DFT results

The (100) surface of Sr2CdO3 (Immm) (10.6 Å film) was studied in DFT-r2SCAN, where its VBM depth below vacuum equals 3.66 eV.
The (100) surface of MgInAl (P4/nmm) (10.8 Å film) was studied in DFT-HSE06, where its average DOS within approximately ±0.2 eV of the Fermi level equals 0.453 states/eV per atom.
Carbon substituting for oxygen (site 3 of 4) in YInO3 (P6_3cm) (1 of 18 replaced) was studied in HSEsol, where its calculated max. energy gap near EF equals 2.062 eV, its calculated energy separation between the highest filled and lowest empty states equals 2.062 eV, its cell spin magnetic moment equals 2 μB and its maximum local spin moment equals 1.172 μB. In experiments on undoped YInO3 (P63cm), the band gap is 3.8 eV (powder, diffuse reflectance edge).
MnPt12In3 (P4/mmm) was studied in PBEsol+DMFT, where its largest long-lived d-shell local moment in the paramagnetic state equals 3.910 μB and its largest instantaneous d-shell magnetic moment equals 4.019 μB.
a BaPdAlSi2(100) slab (I-4m2) (film thickness 8.6 Å) was studied in r²SCAN+rVV10, where its average DOS within approximately ±0.2 eV of the Fermi level equals 0.377 states/eV per atom.
a Fe3Ni7(110) slab (C2/m) (film thickness 13.4 Å) was studied in DFT-PBEsol, where its average DOS within approximately ±0.2 eV of the Fermi level equals 0.955 states/eV per atom, its spin polarisation near the Fermi level equals -62.84 % and its maximum local spin moment equals 3.007 μB.
HfZr3N4O2 (Amm2) was studied in DFT-r2SCAN (remark: doubtful), where its reciprocal of the direction-averaged inverse hole effective mass equals 0.612 m0.
Within r²SCAN+SOC, sulfur substituting for arsenic in In2AlAs2Sb (I-4m2) (1 of 10 replaced) (remark: doubtful) is found to have a substitutional energy of 0.04 eV.